Measurements on Co0.75Mn0.25 (alloy, Fm-3m) find a saturation moment per atom of 0.5 μB (magnetisation).
Task: estimate the PBEsol result for MnCo3 in P63/mmc (remark: doubtful).
Answer: total magnetic moment per atom 0.02 μ_B/atom

Experiment gives unstrained MnB (Cmcm) a saturation moment per atom of 0.77 μB (10 K, vibrating-sample magnetometry).
Task: estimate the PBEsol result for orthorhombic MnB (manganese monoboride) in Cmcm (-0.8% (010) biaxial strain).
Answer: total magnetic moment per atom 0.80 μ_B/atom

Q: What does HSE12s give for orthorhombic Ni6Cu2Zn in Fmmm (remark: doubtful: it relaxed to a cell whose proportions differ from the given one's by over 8%)?
A: The total magnetic moment per atom is 0.66 μ_B/atom.

Task: estimate the r2SCAN result for orthorhombic Sc3HfCo4 in Pmmm (+1.5% biaxial (001) strain at constant perpendicular cell length).
Answer: total magnetic moment per atom 0.20 μ_B/atom